Simulation summary

Compound, Symmetry, measured, Functional, Remark, Result
rhombohedral Y₃Co₇Ir₂, "R-3m, rhombohedral", -, DFT (PBEsol), -, density ρ 10.16 g/cc; average nearest-neighbor distance 2.560 Å; a-axis lattice constant 4.981 Å; c-axis length 24.28 Å; ⟨d⟩ from the Ir site to its 6 NNs 2.494 Å
monoclinic Ta₄Pd₃Au, "Pm, monoclinic", -, WC, doubtful: it includes the strain energy of another functional's geometry, formation energy -0.17 eV atom⁻¹
monoclinic TiPtSn₂S₈, "P2/m, monoclinic", -, r2SCAN+D3(BJ), doubtful, average electron effective mass 0.97 mₑ
Cd3Zn3S2Se4, Cm, -, Stillinger-Weber (force field), -, shear modulus (VRH average) 34.47 GPa; Young's modulus (Voigt–Reuss–Hill average) 87.93 GPa; Voigt-Reuss-Hill Poisson ratio ν_VRH 0.275; vL (polycrystal) 4.615 km/s; transverse acoustic velocity vT in polycrystalline form 2.569 km/s; elastic Debye temperature θD 294.5 K
ZrNbMnFe, F-43m, -, hybrid DFT (HSE06), -, formation energy 0.43 eV atom⁻¹
alpha-PbO2-type SnO₂, "Pbcn, orthorhombic", "SnO2 (Pbcn): band gap = 3.74 eV (film, optical transmission)", vdW-DF, -, computed band gap 0.37 eV
triclinic C₂₆H₁₂F₆P₂S₄, "P-1, triclinic", -, PET-MAD-S 1.6+D3(BJ) (machine-learned potential), -, lowest ω_opt(Γ) (< 0 if imaginary) 18.31 cm-1
trigonal Ti₂CoNi₂Si₄, "P-3m1, trigonal", -, WC, -, "near-Fermi-level density of states (DOS, window half-width ≈ 0.2 eV) 0.646 states/eV per atom"
KTlCdSnSe4, I222, -, DFT (PBEsol), -, lowest ω_opt(Γ) (< 0 if imaginary) 27.72 cm-1; ε∞ (isotropic average) 8.360; long-wavelength refractive index n∞ averaged over polarisation directions 2.891
tetragonal AgScSiSe₄, "I-4, tetragonal", -, DFT (r2SCAN), -, elastic Debye temperature θD 182.3 K
hexagonal La₂ScFeO₆, "P-6m2, hexagonal", -, DFT (r2SCAN), -, harmonic mean of the directional hole effective masses 1.257 mₑ; largest atomic spin magnetic moment 4.053 Bohr magnetons
hexagonal CrV₃C₂N₂, "P-6m2, hexagonal", -, DFT (LDA), -, net magnetization 0.00 μB/atom